First-principles data

When Be2Pd2Sr (No. 70) is calculated with DFT-PBE, the average volume per atom is 18 Å³ per atom.
We ran r²SCAN+U+rVV10 on CrRuBr6 (R3) and found that its average volume per atom is 26 Å³ per atom.
When CsNa2P (P-6m2) is calculated with LAK, the average volume per atom is 34 Å³ per atom.
We ran DFT-r2SCAN on Pt9B (P-31m) and found that its average volume per atom is 15 Å³ per atom.
When Fe2Te3O9 (No. 176) is calculated with r²SCAN+U, the average volume per atom is 15 Å³ per atom.
We ran DFT-r2SCAN on MnNi4Li3O8 (No. 1) and found that its average volume per atom is 9 Å³ per atom.
Experiment gives SnAuMgLi (F-43m) a volume of 16.89 Å³/atom (diffraction). We ran DFT-PBE on SnAuMgLi (No. 216) and found that its average volume per atom is 19 Å³ per atom.
We ran r²SCAN+rVV10 on RuTiAs (No. 189) and found that its average volume per atom is 15 Å³ per atom.
We ran DFT-HSE06 on GaBi2LiO4F2 (No. 13) and found that its average volume per atom is 13 Å³ per atom.
When LaPtSb (P63mc) is calculated with DFT-HSE06, the average volume per atom is 25 Å³ per atom.
In the lab, Li2GeO3 (Cmc21) shows a volume of 10.66 Å³/atom (diffraction). When Li2GeO3 (Aem2) is calculated with DFT-PBE, the average volume per atom is 11 Å³ per atom.
When RbLuTiO4 (P4/nmm) is calculated with DFT-PBE, the average volume per atom is 15 Å³ per atom.
We ran DFT-r2SCAN on AgCsF4 (No. 140) and found that its average volume per atom is 21 Å³ per atom.
We ran DFT-r2SCAN on Pt6Sb (No. 123) and found that its average volume per atom is 17 Å³ per atom.
We ran r²SCAN+rVV10 on MoBaO3Br2 (No. 156) and found that its average volume per atom is 28 Å³ per atom.
When NaMnWCl6 (R3) is calculated with r²SCAN+U, the average volume per atom is 24 Å³ per atom.
When MgGd3H4 (No. 123) is calculated with DFT-r2SCAN, the average volume per atom is 16 Å³ per atom.
We ran DFT-r2SCAN on CrZr2H6 (No. 139) and found that its average volume per atom is 8 Å³ per atom.
When Be3CsSeI5 (No. 4) is calculated with r²SCAN+rVV10, the average volume per atom is 32 Å³ per atom.
Experiment gives NaZn4As3 (R-3m) a volume of 20.61 Å³/atom (200 K, diffraction). When NaZn4As3 (Amm2) is calculated with r²SCAN+rVV10, the average volume per atom is 20 Å³ per atom.
When CuSi2P3 (No. 9) (spin-unpolarized) is calculated with DFT-r2SCAN, the average volume per atom is 18 Å³ per atom.
We ran DFT-PBE on InNi3H (No. 194) and found that its average volume per atom is 11 Å³ per atom.
When ZrBr (R-3m) is measured, the volume is 24.86 Å³/atom (diffraction). We ran DFT-PBE on ZrBr (Pnma) and found that its average volume per atom is 23 Å³ per atom.
We ran DFT-r2SCAN on K4CuO2I2 (Ibam) and found that its average volume per atom is 30 Å³ per atom.